First-principles data

LaAgO2 [No. 194] | OFR2 | atomic volume 19.0 Å³ per atom
AgInSnTe2Se2 [P1] | MACE-MPA-0+D3(BJ) (machine-learned potential) | atomic volume 30.4 Å³ per atom
AgAuCuNbTe4 [No. 16] | PET-MAD-S 1.6 (machine-learned potential) | atomic volume 30.0 Å³ per atom
K2SrTa2O7 [I4/mmm], at 3 GPa | r2SCAN | atomic volume 14.0 Å³ per atom; vs observed: K2SrTa2O7 (I4/mmm) at ambient pressure: volume = 14.42 Å³/atom (diffraction)
Sb2AlNAs2 [No. 156] | r²SCAN+SOC | atomic volume 24.2 Å³ per atom
Mg7ZnGe4 [No. 215] | PBEsol | atomic volume 20.9 Å³ per atom
tungsten digermanide [No. 139] | SevenNet-l3i5 (machine-learned potential) | atomic volume 15.4 Å³ per atom
SrHSI [P63mc] | LDA (remark: doubtful: it relaxed to a cell whose proportions differ from the given one's by over 8%) | atomic volume 27.5 Å³ per atom
Pb2TeI2 [No. 166] | vdW-DF3-opt2 | atomic volume 39.0 Å³ per atom
orthorhombic calcium titanium trioxide [No. 62] | PBEsol | atomic volume 11.0 Å³ per atom; vs observed: volume = 11.18 Å³/atom (diffraction)
Sn2NbS3Se3 [No. 156], at p = 2 GPa | r²SCAN+D3(BJ) | atomic volume 22.1 Å³ per atom
Ca6Al2C [No. 12] | PBEsol | atomic volume 28.1 Å³ per atom
Y4Se3SCl4 [No. 42] | r²SCAN+D3(BJ)-ATM | atomic volume 28.2 Å³ per atom
columbium [No. 229], +1% equibiaxial strain in (001) | vdW-DF-cx | atomic volume 17.8 Å³ per atom; vs observed: unstrained Nb (Im-3m): volume = 18.56 Å³/atom (diffraction)
Ga5PAs2Sb2 [No. 160] | PBEsol | atomic volume 24.4 Å³ per atom
CSi3 [No. 63] | GFN1-xTB (tight binding) | atomic volume 16.1 Å³ per atom
AlVO4 [F-43m], at 6 GPa | r2SCAN | atomic volume 19.9 Å³ per atom
CdBeSSe [No. 8] | PET-OMat-S (machine-learned potential) | atomic volume 21.3 Å³ per atom
LiNbRhGa [No. 216] | PBEsol | atomic volume 13.9 Å³ per atom
TeSeO6 [No. 34] | PBEsol | atomic volume 11.8 Å³ per atom
post-perovskite magnesium metagermanate | r2SCAN | atomic volume 9.1 Å³ per atom; vs observed: MgGeO3 (C2/c): volume = 10.88 Å³/atom (293 K, diffraction)
zinc-blende indium monoantimonide [No. 216] | r2SCAN | atomic volume 35.3 Å³ per atom; vs observed: volume = 33.98 Å³/atom (diffraction)
NiAs-type niobium(II) sulfide, -1% [1-100] uniaxial strain | r²SCAN+SOC | atomic volume 15.6 Å³ per atom; vs observed: unstrained NbS (P63/mmc): volume = 15.42 Å³/atom (diffraction)
Sr2Cu2Al [No. 71] | MACE-MPA-0 (machine-learned potential) | atomic volume 25.9 Å³ per atom
FrScTe2 [No. 194] | PET-MAD-S 1.6 (machine-learned potential) | atomic volume 36.8 Å³ per atom
Al4AsSe3 [No. 139] | LDA | atomic volume 18.8 Å³ per atom
Mo2ZrCN2 [No. 156] | r2SCAN | atomic volume 10.9 Å³ per atom
Hf2SnS3Se3 [No. 156], +3% equibiaxial strain in (0001) | rVV10 | atomic volume 25.5 Å³ per atom
PoTeSe4 [P2/m] | r²SCAN+rVV10 | atomic volume 28.7 Å³ per atom
tin monocarbide [No. 44] | HSE06 | atomic volume 16.1 Å³ per atom
MgVO3 [Cmcm], -0.8% biaxial strain in the (100) plane | r2SCAN | atomic volume 13.7 Å³ per atom; vs observed: unstrained MgVO3 (Cmmm): volume = 13.88 Å³/atom (diffraction)
LaAsO4 [I41/a] | MACE-MPA-0+D3(BJ) (machine-learned potential) | atomic volume 13.4 Å³ per atom